According to LDA, CuAg2SnTe4 [I-42m] has a DOS within ~0.2 eV of EF of 0.490 states/eV per atom.

According to GGA-PBEsol, Ta2SiB [P63/mmc] has a formation energy of -0.59 eV/atom.

According to HSE, WMo [P21/m] has a volume of 15.6 A^3/atom.

At the HSE12s level, Ni2CuIn3 [P-3m1] shows a theoretical band gap Eg of 0.00 eV.

At the GGA-PBEsol level, hafnon (HfSiO4) ([110], [001] shear strain component = +4.5%) shows a min. optical phonon freq. at Γ (imag. as negative) of 133.8 cm^-1, a Tr(κL)/3 at 300 K of 17.50 W m⁻¹ K⁻¹, a κL perpendicular to c at 300 K of 17.05 W m⁻¹ K⁻¹, a c-axis component of the lattice thermal conductivity tensor at 300 K of 18.38 W m⁻¹ K⁻¹ and a mean κ_lat of the monoisotopic crystal at T = 300 K of 17.59 W m⁻¹ K⁻¹. In experiments on unstrained HfSiO4 (I41/amd), the thermal conductivity is 13.3 W/(m K) (polycrystal, 97.6% dense, 303 K, laser flash and hot disk) and the thermal conductivity is 11 W/(m K) (polycrystal, 295 K).

According to PBEsol+DMFT, WRuCoNi [Pmmm] (+2% biaxial strain in the (001) plane) has a largest lasting magnetic moment of any d shell in the paramagnetic regime of 0.432 μ_B, a largest instantaneous d-shell magnetic moment of 1.517 μ_B and a quasiparticle mass enhancement of 1.562.

According to GGA-PBEsol, Al2Cs2As2S [C2/m] has a K0 of 28 GPa.

According to LDA, AlRaO6I [P312] has an elastic stiffness c13 of 59.28 GPa, an elastic stiffness c33 of 143.5 GPa, an elastic stiffness c44 of 43.01 GPa, a ν (Hill average) of 0.301, a polycrystalline longitudinal sound velocity of 5.307 km/s and a shear sound speed (polycrystalline) of 2.831 km/s.

At the SevenNet-l3i5 (machine-learned potential) level, SnTlAgCl3F3 [P1] shows a formation energy of -1.52 eV/atom.

According to LDA, CsB3S5 [P1] has a theoretical band gap Eg of 2.30 eV.

According to r²SCAN, SnSr2O2SeS [Cm] (ε_biax = -0.5% in the (100) plane) has a min. optical phonon freq. at Γ (imag. as negative) of 84.58 cm^-1, an average high-frequency dielectric constant of 4.964 and a long-wavelength index of refraction (isotropic average) of 2.228.

According to HSE, MnCo2Ga3 [P4/mmm] has a theoretical band gap Eg of 0.00 eV.

According to GGA-PBEsol, Be2BaSb2 [I4/mmm] has a min. optical phonon freq. at Γ (imag. as negative) of 31.79 cm^-1.

According to LDA, GaAuTe2 [I-42d] (+2.4% uniaxial deformation along [110]) has an energy relative to the unstrained structure of 3.157 meV atom⁻¹ and a stress along the uniaxial loading direction (positive for tension) of 1.487 GPa.

At the GGA-PBEsol level, SnScLa2N [P4/mmm] (using the La2YSnN cell parameters) shows a DOS within ~0.2 eV of EF of 0.916 states/eV per atom, a polarization-averaged intraband plasma energy of 3.583 eV, a ħω_p,ab of 3.551 eV, a Drude ħω_p (c-axis component) of 3.645 eV, a ρ × λ (directional average) of 14.78 10⁻¹⁶ Ω m² and a product of resistivity and electron mean free path in the ab plane of 15.54 10⁻¹⁶ Ω m².

At the rev-vdW-DF2 level, La3C2 [P-3m1] shows a DOS within ~0.2 eV of EF of 0.458 states/eV per atom.

According to GGA-PBEsol, Lu2Mg [P63/mmc] (on the lattice of Lu2In) has a ρ0λ along c of 18.00 10⁻¹⁶ Ω m².

At the PET-MAD-S 1.6 (machine-learned potential) level, ZnCa2F6 [P-3m1] shows a min. optical phonon freq. at Γ (imag. as negative) of -184.1 cm^-1.

According to GGA-PBEsol, K2NaYI6 [R3] has a static εr of 7.3.

At the r²SCAN level, RuMnSrP2 [I-4m2] (remark: not the ground state; doubtful: it relaxed to a cell whose proportions differ from the given one's by over 8%) shows a volume of 18.3 A^3/atom.

According to vdW-DF-cx, LaZn2Ge2 [C2/m] has a theoretical band gap Eg of 0.00 eV.

According to GGA-PBEsol, Sn2Ge3S2Te3 [Cm] ([100] axis strained by +1%, remaining dimensions unchanged) has a theoretical band gap Eg of 0.32 eV.

At the MS1 level, AuCu [C2/m] shows a theoretical band gap Eg of 0.00 eV.

According to PET-OMat-S+D3(BJ) (machine-learned potential), CdI2-type HfSe2 (pressurized to 3 GPa) (remark: without LO-TO splitting) has a highest-frequency Γ mode without LO–TO splitting of 229 cm^-1.

According to HSE, alpha-SnS [Pnma] (-1.5% biaxial strain in the (001) plane) has a min. optical phonon freq. at Γ (imag. as negative) of 40.78 cm^-1.

At the PET-MAD-S 1.6+D3(BJ) (machine-learned potential) level, BSi2As [I-42d] (remark: without LO-TO splitting) shows a highest-frequency Γ mode without LO–TO splitting of 746 cm^-1.

At the r²SCAN+SOC level, ordered In0.6Ga0.4Sb [R3m] shows a DOS within ~0.2 eV of EF of 0.021 states/eV per atom.

According to r²SCAN, RuRbKO2Cl4 [I-4m2] has a calculated density of 2.966 g/cc, a mean distance to the closest neighbouring atom of 2.386 Å, a cell length a of 7.123 Å, a c-axis lattice parameter of 8.816 Å, a mean bond length at the Rb site for 12-fold coordination of 3.431 Å and a mean bond length at the K site for 12-fold coordination of 3.431 Å.

At the SCAN level, ZnNiCo2N [P4/mmm] (remark: doubtful: it includes the strain energy of another functional's geometry) shows a formation energy of -0.12 eV/atom.

According to HISS+SOC, In2BaO4 [I4_1/amd] has a theoretical band gap Eg of 3.92 eV. Experimentally, In2BaO4 (monoclinic, P21/c) has a band gap of 2.8 eV (powder, diffuse reflectance).

According to GGA-PBEsol, Si4C3Ge [Pmm2] (ε_biax = -1% in the (001) plane) has a min. optical phonon freq. at Γ (imag. as negative) of 135.6 cm^-1.

At the r²SCAN+D3(BJ) level, SnMgO3 [P2_1/m] (ε_biax = +3% in the (001) plane) shows an energy relative to the unstrained structure of 10.18 meV atom⁻¹ and a mean biaxial stress (tension positive) of 3.896 GPa.